Simulation summary

L10 iron platinum / OFR2 / lattice constant a: 2.723 Å / lattice constant c: 3.650 Å; vs experimental value: a = 2.724, c = 3.72 Å (X-ray diffraction)
double perovskite Ca₂AlTaO₆ / GGA-PBE / volume: 11 Å³ per atom
Na₅Al₃F₁₄ (P4/mnc) / HSEsol / volume: 11 Å³ per atom; vs experimental value: volume 11.63 Å³/atom (diffraction)
NdFeO3 (Pnma), on the r2SCAN+U structure / B3LYP (remark: 4f levels left out) / calculated band gap: 3.5 eV; vs experimental value: optical gap 2.06 eV (orthorhombic)
Co2Al5 (P63/mmc) / rVV10 / lattice constant a: 7.683 Å / lattice constant c: 7.610 Å; vs experimental value: a = 7.68, c = 7.61 Å (D8_11 type)
orthorhombic copper germanate (Pmma), r2SCAN+U+rVV10 relaxed structure / r2SCAN+U+rVV10 with independent particles and G0W0's gap, at long wavelengths / refractive index: 1.89 / birefringence: 0.133
hexagonal chromium monohydride (P6₃/mmc) / OFR2 / bulk modulus: 270 GPa; vs experimental value: bulk modulus 248 GPa (298 K, DAC XRD compression)
CeMoO4Cl (Pc) / B3LYP / calculated least direct gap: 3.29 eV
6H-B Ba₃NiSb₂O₉ / RPBE / lattice constant a: 5.931 Å / lattice constant c: 14.678 Å; vs experimental value: a = 5.837, c = 14.392 Å (hexagonal elpasolite, X-ray diffraction)
Ba₂SmInTe₅ (Cmc2₁) / rev-vdW-DF2 / volume: 36 Å³ per atom; vs experimental value: volume 35.76 Å³/atom (153 K, diffraction)
C15 YRh₂ / LAK / lattice constant a: 7.624 Å; vs experimental value: a = 7.459 Å (C15 Cu2Mg type)
Re₃B (Cmcm) / RPBE (remark: from a calculation that gave no moduli) / elastic constant C11: 568 GPa / elastic constant C12: 254 GPa / elastic constant C13: 250 GPa / elastic constant C33: 526 GPa / elastic constant C44: -46.2 GPa / elastic constant C66: 225 GPa